Calculated properties

Cd2HgS2Se (P3m1) by PET-OMat-S (machine-learned potential) -> shear modulus (Hill average) 15.99 GPa, Young's modulus (Hill average) 43.24 GPa, elastic constant C11 75.35 GPa, elastic constant C12 37.60 GPa, elastic constant C13 32.73 GPa, elastic constant C33 81.40 GPa
Zr3Si3N8 (R3), B atom occupying a Si lattice site, 1/6 substitution by PBE -> calculated widest gap near the Fermi level 1.893 eV, calculated gap between filled and empty levels 0.252 eV
cotunnite-type BaCl2, (001) slab, 14.0-Å-thick slab by HSE06@PBE -> calculated band gap 6.4 eV
BiSbTe3, Pb substituting for Sb in a sheet, under +3% of biaxial strain in its plane, 14.3% Pb by LDA -> height between the outermost atoms 7.192 Å, mean distance from the doped site to its 6 nearest neighbours 3.206 Å, change in area per atom 0.000 %
TaSi2, slab cut parallel to the (0001) plane, ca. 9 Å thick, outermost silicon exchanged for aluminum by PBEsol -> work function 4.2 eV
hexagonal Y2O3 (P-3m1), neutral missing O atom (6-fold site), simulation box of 30 atoms by HSE06 -> calculated widest gap near the Fermi level 3.126 eV, calculated gap between filled and empty levels 2.224 eV [experiment: undoped Y2O3 (Ia-3): band gap = 5.6 eV (approximate)]
PdNiAuAg (Cm), Cu atom occupying a Pd lattice site, 25% Cu substitution by r2SCAN+rVV10 -> net spin moment of the cell 3.292 μB, largest spin moment on one atom 0.871 μB
MoO3 (P4/nmm) by PBEsol -> volume 14 Å³ per atom [experiment: MoO3 (Pnma): volume = 12.68 Å³/atom (293 K, diffraction)]
PbSe, free-standing 2D crystal by PBEsol -> electron affinity 3.3 eV
ZrSi7C8 (P3m1) by PBE -> energy of formation -0.2 eV per atom
WRuO4 (Cmmm), (010) surface, 10.2 Å film by PBEsol -> density of states within about 0.2 eV of the Fermi level 0.438 states/eV per atom
GeSi15 (P3m1), neutral Si interstitial, 48-atom cell, Ge-rich by PBE (remark: doubtful: it includes the strain energy of another functional's geometry) -> defect formation energy 3.9 eV